Computed values

1. MgBe3Ge4P8 in C2: HSE cell volume per atom 18.5 A^3/atom
2. zincblende hafnium nitride: DFT-LDA (remark: doubtful: it includes the strain energy of another functional's geometry) ΔE relative to P63/mmc 360.6 meV per atom
3. VTiGe in No. 139: GGA-PBEsol cell volume per atom 14.7 A^3/atom
4. Ir2W in No. 12: HISS average DOS within approximately ±0.2 eV of the Fermi level 0.496 states/eV per atom
5. MnAu2F6 in No. 12: HSE (remark: doubtful: it includes the strain energy of another functional's geometry) formation energy -1.54 eV per atom
6. CoNi2Al8 in P-1: r²SCAN D_calc 3.983 g/cc, mean NN distance 2.382 Å, a 3.964 Å, b 6.236 Å, lattice constant c 7.247 Å, average Al-site bond length (first coordination sphere) 2.472 Å
7. TlAgNa2F6 in No. 146: GGA-PBEsol electron effective mass m* 0.57 mₑ
8. Cd2Al3GaSe8 in C2: r²SCAN calculated direct band gap 2.509 eV
9. MnFe2 in No. 12, under uniaxial strain of -1.5% in the [010] direction: PBEsol+DMFT largest paramagnetic-state d-shell local moment at long times 0.768 Bohr magnetons, largest instantaneous d-electron local moment 2.198 Bohr magnetons, ratio of the quasiparticle effective mass to the band mass 1.972
10. UCo3 in R-3m, +3% biaxial strain in the (0001) plane: GGA-PBEsol average DOS within approximately ±0.4 eV of the Fermi level 1.744 states/eV per atom, strain energy 29.17 meV per atom, half-trace of the in-plane stress tensor (compression negative) 11.58 GPa
11. ordered Mg0.5Cd0.5GeAs2 in No. 5, ordered variant in C2: HSE D_calc 4.828 g/cc, mean NN distance 2.489 Å, a 8.454 Å, b 11.21 Å, lattice constant c 13.36 Å, β angle of the conventional unit cell 108.4 °
12. W2Cr3N5 in P-6m2: PET-OMat-S (machine-learned potential) cell volume per atom 9.3 A^3/atom
13. BaSrCo4P8 in P4/mmm, +1% biaxial strain in the (001) plane: r²SCAN reflectance at 589 nm 45.12 %, refractive index n (λ = 589 nm) 3.088, Im(ñ) at 589 nm 2.407, refractive index n (λ = 193 nm) 2.035, Im(ñ) at 193 nm 1.714
14. KB3S5 in P1: r²SCAN (remark: doubtful) directionally averaged hole effective mass (harmonic mean) 4.811 mₑ
15. MoZr2HfN4 in No. 5: GGA-PBEsol cell volume per atom 11.2 A^3/atom
16. TaCrF6 in No. 139: GGA-PBEsol largest local spin magnetic moment μ_spin 4.005 Bohr magnetons
17. Pd2LaBaP2 in No. 164, -1.2% equibiaxial strain in (0001): SG4 cell volume per atom 21.5 A^3/atom
18. GaAgPdBa in No. 160: SevenNet-0 (machine-learned potential) polycrystalline shear modulus in the Voigt-Reuss-Hill approximation 16.14 GPa, Young's modulus E in the Hill approximation 43.51 GPa, elastic stiffness c11 84.03 GPa, elastic stiffness c12 48.64 GPa, elastic stiffness c13 30.45 GPa, elastic stiffness c33 57.98 GPa
19. Y12AlSn3 in P4/mmm, +1.12% shear strain between [110] and [001]: r²SCAN calculated band gap Eg 0.00 eV
20. Ga6P2AsSb3 in P3m1: GGA-PBEsol cell volume per atom 24.7 A^3/atom
21. LaPtGa5 in P4/mmm: GGA-PBEsol formation energy -0.60 eV per atom
22. Hf2S3 in C2/m: GGA-PBEsol average DOS within approximately ±0.2 eV of the Fermi level 0.392 states/eV per atom
23. TiPt in No. 198, using the PtAl cell parameters: GGA-PBEsol polycrystalline shear modulus in the Voigt-Reuss-Hill approximation 5.17 GPa, Young's modulus E in the Hill approximation 15.43 GPa, elastic stiffness c11 291.7 GPa, elastic stiffness c12 280.8 GPa, elastic stiffness c44 4.99 GPa, Poisson's ratio (Hill) 0.491
24. Ga5SiTe4 in No. 87: PET-OMat-S (machine-learned potential) cell volume per atom 27.3 A^3/atom
25. C40H60N2O6 in No. 2, P = 2 GPa: rVV10 calculated direct band gap 1.164 eV [experiment: C40H60N2O6 (P-1): optical gap = 1.91 eV (film, optical absorption)]
26. HgLi2SiSe3Te in No. 8: GGA-PBEsol D_calc 5.048 g/cc, mean NN distance 2.419 Å, a 8.346 Å, b 8.176 Å, lattice constant c 7.109 Å, β angle of the conventional unit cell 124.6 °
27. Ti3SrBa2O9 in No. 8, +3% shear, axes [001] and [100]: r²SCAN calculated band gap Eg 2.54 eV
28. Co3MoSi5 in No. 156: PET-OMat-S (machine-learned potential) bulk modulus K 159 GPa
29. Ni5Fe in No. 123, +2% equibiaxial strain in (001): EAM (force field) strain energy 5.137 meV per atom, half-trace of the in-plane stress tensor (compression negative) 3.597 GPa
30. SnAuBa in No. 62: HSE calculated band gap Eg 0.00 eV
31. Sc2ZrCo3 in P4/mmm: HSE calculated band gap Eg 0.00 eV
32. AlGaSTeSe in No. 1, -1% equibiaxial strain in (100): GGA-PBEsol cell volume per atom 25.5 A^3/atom